DFT results

With PBEsol+D3(BJ), we obtain for the (010) surface of SiGeO4 (Cmmm) (12.3 Å film) (remark: doubtful: it includes the strain energy of another functional's geometry) a surface energy of 1.56 J/m2. With HSEsol, we obtain for the TaWC2 (11-20) surface (P-6m2) (4.4 Å film) a work function of 4.42 eV. Calculations on TbPdIn (P-62m) with HSE yield a density of states within about 0.2 eV of the Fermi level of 0.451 states/eV per atom, a spin polarisation near the Fermi level of 1.43 % and a largest spin moment on one atom of 6.122 μB. Calculations on ScZrFeSiGe (Cm) with HSE yield a density of states within about 0.4 eV of the Fermi level of 0.436 states/eV per atom and an energy of mixing from ScZrFeGe2 and ScZrFeSi2 in the C2/m structure of 0.096 meV/atom. With r²SCAN, we obtain for the (100) surface of MgHf2Ni2 (P4/mbm) (3.6 Å film) a mean distance to the nearest neighbour of 2.498 Å, a distance between the film's outermost nuclei of 2.307 Å and a shortest distance between two atoms of 2.467 Å. Calculations on the NbTi5C6 (010) surface (C2/m) (13.8 Å film) with GGA-PBEsol yield a theoretical band gap of 0.00 eV. Experimentally, RbFeSe2 (C2/c) has an ordered moment of 2.66 μB (for Fe, by neutron diffraction). With SCAN0, we obtain for RbFeSe2 (C2/c) a theoretical widest gap near the Fermi level of 3.216 eV, a theoretical gap between filled and empty levels of 3.216 eV and a largest spin moment on one atom of 3.815 μB. Calculations on the Cs2MgI4 (100) surface (I4/mmm) (11.6 Å film) with HSE03 yield a theoretical smallest direct gap of 3.645 eV. Calculations on Y4Ni3PdSi2 (Cm) with r²SCAN yield a formation energy of -0.73 eV/atom. With v2-sregTM, we obtain for Au incorporated on the Pd sublattice (Au_{Pd}) in RhPdGa (I4mm) (1 in 9) a density of states within about 0.4 eV of the Fermi level of 0.624 states/eV per atom. Calculations on the YGe (001) surface (I41/amd) (10.6 Å film) with r²SCAN+rVV10 yield a density of states within about 0.2 eV of the Fermi level of 0.700 states/eV per atom. With r²SCAN, we obtain for Fe3RuP4 (C2) a volume of 12.0 Å³/atom.